First-principles data

1. HfPbGe2O8 (space group Cmm2, #35): PET-MAD-S 1.6 (machine-learned potential) lowest optical phonon at the zone centre (negative if imaginary) 95.82 cm⁻¹, mean lattice thermal conductivity at 300 K 10.31 W/(m K), mean lattice thermal conductivity at 300 K with a single isotope of each element 10.40 W/(m K)
2. SnSb2Te4 (space group R-3m, #166), +1.2% biaxial strain in the (0001) plane: BEEF-vdW (remark: without LO-TO splitting) top optical phonon 152 cm⁻¹ [expt.: unstrained SnSb2Te4 (R-3m): highest zone-centre phonon = 160.9 cm⁻¹ (Raman scattering)]
3. Zr2AgCd (space group P4/mmm, #123), on the lattice of Zr2AgZn: AM05 (remark: doubtful) density of states within about 0.2 eV of the Fermi level 0.970 states/eV per atom
4. K2CuBi (space group Cmcm, #63): r2SCAN+D4 energy of formation -0.3 eV per atom
5. CsLuTe2 (space group R-3m, #166): AM05 (remark: without LO-TO splitting) top optical phonon 142 cm⁻¹
6. HfZr2S6 (space group C2/m, #12): PET-OMat-S+D3(BJ) (machine-learned potential) shear modulus (Hill average) 35.62 GPa, Young's modulus (Hill average) 89.01 GPa, highest zone-centre vibration of the computed cell 407.9 cm⁻¹, energy of mixing from ZrS2 and HfS2 in the C2/m structure 0.287 meV/atom, Poisson's ratio (Hill average) 0.249, longitudinal speed of sound in a polycrystal 4.775 km/s
7. In2Sc2AlN5 (space group R3m, #160): optB86b-vdW (remark: doubtful: it includes the strain energy of another functional's geometry) energy of formation -1.0 eV per atom
8. NaAlSbH (space group P6_3mc, #186): HSE lowest optical phonon at the zone centre (negative if imaginary) 40.22 cm⁻¹
9. dititanium carbide (Ti2C) (space group P-3m1, #164): revTPSS volume 13 Å³ per atom
10. Fe2Co2Ni3Pt (space group Fmmm, #69): MVS net moment 1.5 μB per atom
11. EuAg5 (space group F-43m, #216): GGA-PBEsol (remark: doubtful) density of states within about 0.2 eV of the Fermi level 1.051 states/eV per atom
12. BaZrN2 (space group P4/nmm, #129), at 4 GPa: HSE calculated band gap 2.0 eV [expt.: BaZrN2 (P4/nmm) at ambient pressure: band gap = 1.97 eV (polycrystal, optical absorption edge)]
13. BaSrZnGe (space group R3m, #160): GGA-PBEsol (remark: doubtful) resistivity at 300 K 89 μΩ cm
14. Cs3K2AgSb2 (space group R-3m, #166): PET-OMAD-S (machine-learned potential) lowest optical phonon at the zone centre (negative if imaginary) 35.71 cm⁻¹
15. BaZnCO3F2 (space group P6_3/m, #176): r²SCAN volume 13 Å³ per atom [expt.: volume = 12.56 Å³/atom (diffraction)]
16. FeRh2In (space group P4/mmm, #123), at 6 GPa: HSE (remark: without LO-TO splitting) top optical phonon 272 cm⁻¹